Simulation summary

- monoclinic TeCrO6 [Pm, monoclinic], atomically thin sheet, number of layers: 2: r2SCAN meta-GGA (remark: doubtful) calculated E_gap 0.7 eV
- trigonal InAl2BP4 [P3m1, trigonal], (11-20) slab, thickness t = 9.4 Å: PBE0@PBE calculated minimum vertical band gap 2.388 eV
- tetragonal B2SbAs [P-4m2, tetragonal], Sb-site Si, 1-in-8 replacement: GGA-PBE unit-cell parameter a 3.539 angstrom, unit-cell parameter c 5.034 angstrom, average distance from the impurity site to the 4 nearest atoms 2.061 angstrom, relative change in volume per atom -2.304 %
- Na2ZnSe2 [Ibam], N substituting for Se, 25% N: HSE06@PBE (remark: doubtful) calculated largest gap near E_F 1.233 eV [lab value: undoped Na2ZnSe2 (Ibam): band gap 2.9 eV (powder, diffuse reflectance)]
- rhombohedral ScCl3 [R-3, rhombohedral], atomically thin sheet, number of layers: 2: PBE+D3(BJ) ionisation energy 8.1 eV
- orthorhombic Si3GeSn2 [Imm2, orthorhombic]: HSE06@PBE calculated minimum vertical band gap 0.750 eV
- Tl6Al4Ga2S3Se9 [Cm]: PBE+D3(BJ) Ga–neighbour distance averaged over the 4 closest atoms 2.600 angstrom, Al–neighbour distance averaged over the 4 closest atoms 2.508 angstrom
- half-Heusler TiCoSb, neutral H at an interstitial site, 24 atoms per supercell: GGA-PBEsol (remark: doubtful) total spin magnetic moment of the cell 0.181 μ_B, highest spin magnetic moment among all atomic sites 0.032 μ_B
- tetragonal Cs2PbSnBr4Cl2 [I4/mmm, tetragonal]: GGA-PBEsol (remark: doubtful: the cell and its end members may not have kept one structure) formation energy referenced to the Fm-3m phases of Cs2PbSnBr6 and Cs2PbSnCl6 1.207 meV per atom
- Na6Cl5Br [C2/m], neutral Br-on-Cl antisite (site 1 of 3), 36-atom cell: HSE06 hybrid DFT calculated largest gap near E_F 5.885 eV, calculated energy gap between occupied and unoccupied states 5.885 eV
- alpha-quartz SiO2, neutral Si-site vacancy, 27 atoms per supercell: DFT-LDA highest spin magnetic moment among all atomic sites 0.748 μ_B
- CdSnSi2O7 [C2], In substituting for Si, 1 in 6: PET-OMat-S (machine-learned potential) substitution energy E_sub 6.4 eV